First-principles data

Zn2GeO4 [I-42d] by DFT-r2SCAN -> volume per atom 12.1 Å³ per atom; vs lab value: Zn2GeO4 (R-3): volume 13.41 Å³/atom (diffraction)
CsBi2 [#227] by DFT (LDA) -> volume per atom 36.1 Å³ per atom
SrTi2HfO6 [#123], P = 6 GPa by MACE-MPA-0 (machine-learned potential) -> volume per atom 11.4 Å³ per atom
Fe5Si7 [#107] by SevenNet-l3i5 (machine-learned potential) -> volume per atom 12.5 Å³ per atom
Zr3Fe2Cu [#65], -1% (001) biaxial strain by EAM (force field) -> volume per atom 15.8 Å³ per atom
Hf6RhPb2 [#189], +1% uniaxial strain parallel to [0001] by DFT-PBEsol -> volume per atom 21.1 Å³ per atom
Ga2Al2N3P [#8] by DFT-PBEsol -> volume per atom 13.0 Å³ per atom
V6AlGa [#38] by DFT-r2SCAN -> volume per atom 13.6 Å³ per atom
Mn2Au4Ni3 [#12] by PET-OMat-S (machine-learned potential) -> volume per atom 14.6 Å³ per atom
MgZn4S2Se3 [#160] by DFT-PBEsol -> volume per atom 21.8 Å³ per atom
WAs [Cmcm], -1.5% biaxial strain in the (001) plane by DFT-r2SCAN -> volume per atom 15.6 Å³ per atom
Cd7HgS7Se [R3m] by DFT-r2SCAN -> volume per atom 26.0 Å³ per atom